First-principles data

According to GFN1-xTB (tight binding), rhombohedral In₂Ga₂PAs₃ (R3m, #160) has a volume of 24.7 Å³ per atom.
According to SevenNet-0+D3(BJ) (machine-learned potential), orthorhombic CdBeZn₂Se₂Te₂ (Cmm2, #35) (remark: without LO-TO splitting) has a highest zone-center phonon of 459 cm⁻¹.
At the DFT-PBEsol level, wurtzite InN (+3% biaxial strain in the (0001) plane, other dimensions held) (remark: without LO-TO splitting) shows a highest zone-center phonon of 520 cm⁻¹. As measured, InN (F-43m) has a highest zone-centre phonon of 457 cm⁻¹ (film, Raman scattering).
At the vdW-DF level, rhombohedral Li₂Zn₂InSb (R3m, #160) shows a volume of 22.4 Å³ per atom.
According to rSCAN, WTiCSi (R3m) has a density of states within about 0.2 eV of the Fermi level of 0.684 states/eV per atom and a mean Fermi velocity of 3.937 10⁵ m/s.
According to DFT-PBE, NbSi5C6 (P3m1) has a density of states within about 0.4 eV of the Fermi level of 0.196 states/eV per atom.
At the PBE+U level, Mg2MnMoO6 (P21/c) shows a largest spin moment on one atom of 4.550 μB.
According to rVV10, CdNiCl4 (C2/m) (+1.2% uniaxial strain along [010]) has a lowest optical phonon at the zone centre (negative if imaginary) of 73.39 cm⁻¹.